DFT results

We ran r2SCAN on TaCu6Al5 (Cmmm) (+2.4% biaxial strain in the (001) plane) and found that its density of states within about 0.4 eV of the Fermi level is 0.378 states/eV per atom, its energy relative to the unstrained cell is 3.055 meV/atom and its mean in-plane stress, positive in tension is 1.213 GPa.
When AuScCd (#189) (with the lattice vectors of MgScAu) is calculated with r2SCAN, the mean distance to the nearest neighbour is 2.806 Å and the mean distance from the Cd site to its 12 nearest neighbours is 3.071 Å.
When AgAu3Al4O8 (R-3m) is calculated with SevenNet-0 (machine-learned potential), the formation energy is -1.94 eV/atom.
When Al2Cr3HfC2 (#156) is calculated with SevenNet-l3i5 (machine-learned potential) (remark: without LO-TO splitting), the highest zone-center phonon frequency is 658 cm-1.
We ran MS0 on GeSn6C (#160) (pressure: 4 GPa) and found that its density of states within about 0.2 eV of the Fermi level is 0.298 states/eV per atom.
When Nb2WHfO8 (Cmmm) is calculated with PBEsol, the formation energy is -2.59 eV/atom.
We ran PBEsol on NiMn7 (#47) (+4.5% (001) biaxial strain) (remark: doubtful) and found that its net magnetic moment is 0.25 μB/atom.
When TcRb3O4 (#121) (-2% [100] uniaxial strain) is calculated with r2SCAN, the volume is 21.0 Å³/atom.
We ran DD-r2SCANH on Li4K2SbAs (#25) (+2.25% (001) biaxial strain) and found that its computed band gap is 1.82 eV.
When W3TaSi8 (#12) (applied [001]–[010] shear of +2.4%) is calculated with r2SCAN, the density of states within about 0.4 eV of the Fermi level is 0.197 states/eV per atom, the energy relative to the unstrained cell is 4.799 meV/atom and the shear stress is 4.650 GPa.
When TiHf2GeO8 (#65) is calculated with r2SCAN, the formation energy is -3.19 eV/atom.
When AlNaSiS4 (#82) is calculated with PET-OMAD-S (machine-learned potential), the volume is 23.3 Å³/atom.
When Pt4WMo (#12) (+1.6% (100) biaxial strain, out-of-plane dimension fixed) is calculated with PBEsol, the density of states within about 0.2 eV of the Fermi level is 0.590 states/eV per atom, the energy relative to the unstrained cell is 17.07 meV/atom and the mean in-plane stress, positive in tension is 10.98 GPa.
When Zr3HfPb4S12 (#6) is calculated with MACE-MPA-0 (machine-learned potential), the lowest optical phonon at the zone centre (negative if imaginary) is 24.47 cm⁻¹.
We ran PBEsol on ZnSnGe2O6 (#146) (ordered, space group R3, 58% unlike pairs) and found that its energy relative to the R3 order with 100% unlike pairs is 1.748 meV/atom.
When C17H10FN3O2 (#2) (pressure: 3 GPa) is calculated with r2SCAN+D3(BJ), the computed band gap is 2.34 eV.
We ran HSE06+BSE on orthorhombic tridymite (silicon(IV) oxide) (#20) and found that its binding energy of the lowest direct exciton is 1.335 eV and its refractive index at 589 nm with excitons is 1.524. When SiO2 (amorphous, fused silica) is measured, the refractive index is 1.55 (at 200 nm). When SiO2 (α-quartz, P3121) is measured, the exciton binding energy is 0.6 eV (single crystal, approximate, absorption edge minus first exciton peak).
We ran r2SCAN on SnPtCd2 (#36) (-0.5% [001] uniaxial strain) and found that its longest distance from Cd to its first shell of neighbours is 3.550 Å and its mean transverse strain is 0.202 %.
We ran SCAN0 on Mg2STe (#26) and found that its computed band gap is 4.01 eV.
When Ag2CaS2 (#164) is calculated with evGW@r2SCAN, the onset of strong absorption (10 per μm) is 3.610 eV, the reflectance at 589 nm is 20.62 %, the refractive index at 589 nm is 2.663, the extinction coefficient at 589 nm is 0.019, the refractive index at 193 nm is 2.626 and the extinction coefficient at 193 nm is 1.520.
We ran LDA on Sn2TiSe5Te (P3m1) (remark: doubtful: it includes the strain energy of another functional's geometry) and found that its formation energy is -0.52 eV/atom.
We ran r2SCAN on CsMnCl3 (caesium manganese chloride) (#221) (+3% (001) biaxial strain) and found that its largest spin moment on one atom is 4.373 μB.
We ran LDA on RhO2 (rhodium(IV) oxide) (#166) and found that its computed band gap is 0.00 eV.
When GaSc5Te4 (#87) (pressure: 1 GPa) is calculated with r2SCAN, the volume is 24.5 Å³/atom.
We ran HSE06+D3(BJ) on TiSn3SSe7 (P3m1) and found that its formation energy is -0.65 eV/atom.
We ran HSE06 on ScBi3Ti2O9 (C2/m) (remark: doubtful) and found that its computed smallest direct gap is 0.659 eV.
We ran r2SCAN on B8 magnesium telluride (+1% [11-20] uniaxial strain) and found that its volume is 26.4 Å³/atom. When unstrained MgTe (P63mc) is measured, the volume is 32.42 Å³/atom (diffraction).
When Ag6AsPO8 (#146) (-3% (10-10) biaxial strain) is calculated with r2SCAN, the volume is 13.9 Å³/atom.
When CuPtSr2 (#194) (+3% (0001) biaxial strain) is calculated with r2SCAN, the volume is 33.6 Å³/atom.
We ran mBEEF on PbBPO5 (lead borophosphate) (#154) and found that its mean electron effective mass is 0.87 m_e.
We ran optB86b-vdW on PbIrBa (#129) (pressure: 4 GPa) and found that its volume is 26.6 Å³/atom.
When AuCu5Sn6 (C2/m) (+4.5% shear strain between [001] and [010]) is calculated with PBEsol, the mean distance to the nearest neighbour is 2.579 Å, the shortest distance from Cu to its first shell of neighbours is 2.483 Å and the longest distance from Cu to its first shell of neighbours is 2.812 Å.